DFT results

1. monoclinic HfSi<sub>3</sub>O<sub>8</sub> in #12: SevenNet-l3i5 (machine-learned potential) volume 9.1 Å³/atom
2. hexagonal Ba<sub>2</sub>SrI<sub>6</sub> in #189: DFT-HSE06 volume 40.8 Å³/atom
3. rhombohedral Pt<sub>6</sub>In<sub>8</sub>Si in #148: PET-MAD-S 1.6 (machine-learned potential) volume 19.5 Å³/atom
4. orthorhombic Sc<sub>7</sub>V<sub>2</sub>Te<sub>2</sub> in #44: DFT-PBEsol volume 21.9 Å³/atom
5. ilmenite-type CuVO<sub>3</sub> in #148: PET-MAD-S 1.6 (machine-learned potential) volume 9.9 Å³/atom
6. trigonal Si<sub>4</sub>GeSn<sub>3</sub> in #156, (0001) biaxial strain, ε = +1.6%: PET-MAD-S 1.6 (machine-learned potential) volume 26.5 Å³/atom
7. trigonal Bi<sub>2</sub>S<sub>3</sub> (bismuth sulfide) in #159, (0001) biaxial strain, ε = +1.6%: DFT-HSE06 volume 27.6 Å³/atom; vs experiment: unstrained Bi2S3 (Pnma): volume 24.91 Å³/atom (diffraction)
8. rhombohedral Bi<sub>3</sub>SbTe<sub>6</sub> in #160: r²SCAN+rVV10 volume 34.6 Å³/atom